| Formula | Symmetry | System | experiment | Theory | Remark | Result |
|---|---|---|---|---|---|---|
| VB₂O₄ | C2/c | - | - | r2SCAN+U+rVV10 | - | computed band gap 3.67 eV |
| DyICl₂ | Cmcm | temperature: 300 | - | r2SCAN+rVV10 | - | lattice thermal conductivity along c at 300 K by the Boltzmann equation in r2SCAN 1.82 W/(m K); rise in the lattice thermal conductivity in r2SCAN with dispersion forces at 300 K with one isotope of each element 0.4 % |
| KNbOI₄ | C2 | - | - | HSE06 | - | computed band gap 1.74 eV |
| scheelite-type KTcO₄ | I4₁/a | (001) facet | - | r²SCAN | - | surface energy 0.20 J/m² |
| Mg4SiS6 | Cc | - | - | r²SCAN | - | formation energy -1.41 eV per atom |
| Ca₂PtN₂ | I4/mmm | - | - | HSE06 | without spin-orbit coupling | density-of-states mass of the holes in HSE06 2.19 mₑ; complexity factor of the holes in HSE06 6.6; hole mass in HSE06, in the lightest direction 0.55 mₑ; hole mass in HSE06, in the heaviest direction 0.87 mₑ; least vertical distance from the holes' band to the next, near its edge, in HSE06 0.01 eV; assured complexity factor of the holes in HSE06 4.3 |
| Y₄AsTe₃ | Cmmm | - | - | anisotropic Eliashberg theory in r2SCAN | - | superconducting temperature by anisotropic Eliashberg theory in r2SCAN 0.0 K |
| Na3NdBr6 | R-3 | - | - | HSE06 | 4f levels left out | computed band gap 5.40 eV |
| ZrCoGa | P6̄2m | - | - | r²SCAN | - | density 7.86 g/cm³; energy above competing phases 5 meV/atom; cohesive energy 4.94 eV/atom; states at Fermi level 0.60 per eV per atom |
| KSmO₂ | R3̄m | - | - | HSE06 | 4f levels left out | computed band gap 5.28 eV |
| jacobsite (MnFe₂O₄) | - | temperature: 300 | - | r2SCAN+U | without scattering by spins | lattice thermal conductivity in its best direction at 300 K by the Boltzmann equation in r2SCAN+U 17.52 W/(m K); mean lattice thermal conductivity with one isotope of each element at 300 K by the Boltzmann equation in r2SCAN+U 17.56 W/(m K); lattice thermal conductivity along a at 300 K by the Boltzmann equation in r2SCAN+U 17.52 W/(m K); lattice thermal conductivity along b at 300 K by the Boltzmann equation in r2SCAN+U 17.52 W/(m K); lattice thermal conductivity along c at 300 K by the Boltzmann equation in r2SCAN+U 17.52 W/(m K) |
| Sc₅As₄S | Immm | - | - | anisotropic Eliashberg theory in r2SCAN | - | superconducting temperature by anisotropic Eliashberg theory in r2SCAN, with any correction for spin-orbit coupling 0.0 K |
| RbCd₄P₃ | R3̄m | - | - | r2SCAN+rVV10 | - | volume 24.9 Å³ per atom |
| CaYAlO₄ | I4mm | - | - | r²SCAN | - | density 4.67 g/cm³; energy above competing phases 16 meV/atom; cohesive energy 6.52 eV/atom |
| L21 Cu₂HfAl | - | - | - | the Boltzmann equation for a metal (r2SCAN, scaled by Ziman's formula, with PBEsol's spin-orbit correction) | - | phonon-limited resistivity at 77 K by Ziman's formula in r2SCAN, with any correction for spin-orbit coupling 2.48 μΩ cm |
| B4 MgS | - | - | MgS (niningerite, Fm-3m): formation enthalpy -348 kJ/mol (298.15 K) | r²SCAN | - | formation energy -1.66 eV per atom |
| Sc₃IrAl₃Ge₂ | P6̄2m | (101̄0) facet | - | r²SCAN | - | work function 3.48 eV |
| Hf₃AsN | Cmcm | - | - | r²SCAN | - | shear modulus 104 GPa; Young's modulus 262 GPa |
| calcite-type VBO₃ | - | - | - | HSE06, on the structure from r2SCAN+U | - | electronic permittivity 4.05 |
| rhombohedral LaAlO3 | R-3c | - | band gap 5.6 eV (single crystal, optical measurement) | HSE06 | - | computed least direct gap 5.37 eV |
| WMnB₂ | Amm2 | - | - | r2SCAN+DMFT at 600 K with a fixed double counting, paramagnetic, with an assumed rate for phonons | - | resistivity at 600 K by DMFT 76 μΩ cm; paramagnet's Seebeck coefficient at 600 K by DMFT 0.0 μV/K |
| FeZn₇ | Fm3̄m | - | - | r²SCAN | - | formation energy 0.01 eV per atom |
| V₆AlGe | P4/mmm | (113) facet | - | r²SCAN | - | surface energy 2.30 J/m² |
| Bi₄MgTe₇ | P3̄m1 | - | - | HSEsol | - | computed band gap 0.86 eV |